Calculated properties

Crystal, Symmetry, System, expt., Method, Calculated smallest direct gap [eV]
CuScS2, Pmn21, -, CuScS2 (P3m1): smallest direct gap 2.3 eV (optical absorption), AM05, 0.717
LiLaHfTiO6, F-43m, at 2.5 GPa, -, hybrid DFT (HSE06), 3.899
Ga3AlN4, Amm2, -1% uniaxial strain along [010], "Ga3AlN4 (alloy, P63mc): band gap 3.95 eV (film, 106 nm, 300 K, spectroscopic ellipsometry)", DFT (r2SCAN), 2.691
Cu4In3AlO8, P2/m, P = 6 GPa, -, DFT-LDA, 0.730
SnGeO2, P4/nmm, +4.5% (001) biaxial strain, -, DFT-LDA, 1.776
Zn5S4Se, R3m, "[0001] axis strained by +2%, remaining dimensions unchanged", -, revTPSS, 1.665
Al4GaN5, R3m, -1.6% (0001) biaxial strain, -, DFT (PBEsol), 3.217
BaSrZrTiO6, Pmm2, +4.5% (001) biaxial strain, -, DFT (PBE), 2.483
MoTe4Br, P-1, P = 4 GPa, -, r²SCAN+rVV10, 0.849
HfSnS3Se, P3m1, -, -, HSE06@PBE, 2.289
zinc-blende SiGe, -, sheared by +2.25% between the [110] and [001] axes, -, GFN1-xTB (tight binding), 1.789
rutile hafnia, P42/mnm, uniaxially strained by +2% along [110], unstrained HfO2 (phase not stated): smallest direct gap 5.9 eV, HSE06@PBE, 5.754
Cs2PbCdCl6, P4/mmm, -, -, rSCAN, 2.748
GeC2O6, C2, -, -, HSE06@PBE, 6.644
lithium sulphide, Pn-3m, -, -, HSE06+D4, 4.181
TaNbO5, Pmn21, -, -, DFT (PBE), 2.889